Calculations on stannite-type Cu2CdSnS4 with BLYP yield a highest zone-centre vibration of the computed cell of 295.1 cm⁻¹.
Calculations on Ba2Al3Ge (P-6m2, No. 187) with r²SCAN yield a density of states within about 0.2 eV of the Fermi level of 0.588 states/eV per atom, a Drude plasma energy (mean over directions) of 2.983 eV, a Drude plasma energy (in the basal plane) of 3.554 eV, a Drude plasma energy (along c) of 1.199 eV, a resistivity times mean free path, ρλ (mean over directions) of 24.31 10⁻¹⁶ Ω m² and a resistivity times mean free path, ρλ (in the basal plane) of 17.28 10⁻¹⁶ Ω m².
With DFT-LDA, we obtain for ZrMoS2Te2 (P-6m2, No. 187) a calculated band gap of 0.00 eV.
With r²SCAN, we obtain for ZnInGa (P4/nmm) a bulk modulus of 55 GPa.
Calculations on CuZr2 (C2/m, No. 12) (at 2.5 GPa) with HSE yield a volume of 19.2 Å³ per atom. Experiment gives CuZr2 (I4/mmm) at ambient pressure a volume of 19.33 Å³/atom (diffraction).
Calculations on CaLaNi2Si4 (Amm2) (at 6 GPa) with optB88-vdW yield a volume of 16.9 Å³ per atom.
With r²SCAN, we obtain for Ga2SbSe4 (I4/m, No. 87) a density of states within about 0.4 eV of the Fermi level of 0.383 states/eV per atom.
Calculations on GeSbTe3 (P21/m) (at 2 GPa) with LAK (remark: doubtful) yield a density of states within about 0.2 eV of the Fermi level of 0.506 states/eV per atom.